- GaInTe5 (space group I-4, No. 82): PBEsol lattice constant a 7.925 Å, lattice constant c 7.065 Å, density 6.157 g/cm³, mean distance to the nearest neighbour 2.736 Å, shortest distance between two atoms 2.665 Å
- AlNi (space group P4/mmm, No. 123): revPBE resistivity times mean free path, ρλ (along c) 7.532 10⁻¹⁶ Ω m²
- CHfNTi (space group R3m, No. 160): LDA density of states within about 0.4 eV of the Fermi level 0.280 states/eV per atom
- Au3CuSn4 (space group P-3m1, No. 164): MACE-MPA-0 (machine-learned potential) volume 22.7 Å³/atom
- In5As2Sb3 (space group Cm), neutral As vacancy (site 2 of 2), 30-atom cell, from the pure elements: PBE (remark: doubtful) defect formation energy 2.19 eV
- hexagonal O2SY2(11-20), t_film = 7.5 Å: HSE06@PBE calculated band gap 3.76 eV; vs expt.: bulk O2SY2 (P-3m1): band gap 4.7 eV
- AlInTe2 (space group P-6m2, No. 187): r²SCAN+D3(BJ) density 4.902 g/cm³, mean distance to the nearest neighbour 2.712 Å, lattice constant a 4.189 Å, lattice constant c 17.70 Å, mean distance from Al to its 4 nearest neighbours 2.666 Å
- Hf3Ti5Si8 (space group Pm), Al substituting for Si (site 8 of 8), 12.5% Al: PBEsol density of states within about 0.4 eV of the Fermi level 0.396 states/eV per atom
- CdCl2 (space group R-3m), sheet, 5 layers: revPBE+D3(BJ) calculated band gap 3.59 eV; vs expt.: bulk CdCl2 (R-3m): band gap 6.4 eV (single crystal, near-normal-incidence reflectance)
- CuPt-ordered GaInP2(11-20), t_film = 6.1 Å: HSE06@PBE calculated band gap 1.21 eV; vs expt.: bulk GaInP2 (R3m): band gap 1.8 eV (spontaneously ordered sample, approximate value)
- HfTe2 (space group P63mc, No. 186), 2D sheet, 1 layer thick: LDA density of states within about 0.2 eV of the Fermi level 0.300 states/eV per atom
- PtW(001) (space group Pmma, No. 51), t_film = 5.0 Å: r²SCAN (remark: doubtful: it includes the strain energy of another functional's geometry) surface energy 2.24 J/m2
- C2GeSn, neutral vacant Ge site in a sheet, supercell of 32 atoms: PBE+D3(BJ) net spin moment of the cell 4 μB, largest spin moment on one atom 0.521 μB
- Mg2S5Zn3(11-20) (space group R3m, No. 160), t_film = 3.9 Å: PET-MAD-S 1.6 (machine-learned potential) surface energy 0.48 J/m2
- ClIRb2 (space group P4/mmm, No. 123): PBEsol volume 35.3 Å³/atom
- PbSe2Ta(11-20) (space group P-6m2, No. 187), t_film = 8.5 Å: AM05 (remark: doubtful: it includes the strain energy of another functional's geometry) surface energy 0.93 J/m2
- Hf2Zr2CN3 (space group R3m), S substituting for N (next to 6 Zr), 1 in 12: optB88-vdW (remark: doubtful: it includes the strain energy of another functional's geometry) substitution energy 1.93 eV
- GeSb2Te4 (space group R-3m, No. 166): PW91 calculated band gap 0.00 eV
- α-PbO2-type O2Sn (space group Pbcn, No. 60): LDA energy of formation -1.92 eV/atom; vs expt.: O2Sn (rutile, P42/mnm): formation enthalpy -138.8 kcal/mol
- C1b MnPtSb: PBE lattice constant a 6.231 Å, density 10.21 g/cm³, mean distance to the nearest neighbour 2.698 Å, shortest distance between two atoms 2.698 Å; vs expt.: a = 6.201 Å (C1b, bulk), density 10.38 g/cm³ (C1b, slowly cooled from 850 C, ordered)
- Hf2Zr3Pb (space group P-6m2), neutral Pb vacancy, 24-atom cell: PBEsol mean outward shift of the defect site's first shell of neighbours -0.010 Å, largest shift of a host atom 0.464 Å
- CaO6SrTi2(100) (space group I-42m, No. 121), t_film = 5.4 Å: PBEsol electron affinity 2.44 eV
- C5Si4Sn (space group R3m, No. 160), neutral Li interstitial, supercell of 30 atoms: PBEsol (remark: doubtful: the moment doesn't fit the electron count, so bands are partly filled on this k-mesh) net spin moment of the cell 0.539 μB, largest spin moment on one atom 0.018 μB
- Br2ClCr, 2D sheet: PBE electron affinity 4.54 eV
- NaLaTe2 (space group R-3m): PET-OMat-S+D3(BJ) (machine-learned potential) energy of formation -1.40 eV/atom
- AlIn2NSb2(100) (space group I-4m2, No. 119), t_film = 6.2 Å: PBEsol work function 4.60 eV
- layered LiMoO2(11-20) (space group R-3m, No. 166), t_film = 6.9 Å: LDA (remark: doubtful) density of states within about 0.2 eV of the Fermi level 0.178 states/eV per atom
- AgCrSeTe (space group R3m, No. 160): LDA lattice constant a 3.766 Å, lattice constant c 20.95 Å, density 7.094 g/cm³, mean distance to the nearest neighbour 2.575 Å, shortest distance between two atoms 2.542 Å
- As2BaCo2(101) (space group I4/mmm, No. 139), t_film = 11.0 Å: r²SCAN+rVV10 (remark: doubtful) work function 3.93 eV
- A-type La2O3(0001), t_film = 6.2 Å: PBE electron affinity 1.77 eV; vs expt.: La2O3 (P-3m1): electron affinity 1.9 eV
- Bi2Pd3Se2 (space group C2/m, No. 12): PET-OMAD-S (machine-learned potential) energy of formation -0.38 eV/atom
- Ga2SSe (space group P3m1, No. 156): PET-OMAD-S+D3(BJ) (machine-learned potential) volume 21.5 Å³/atom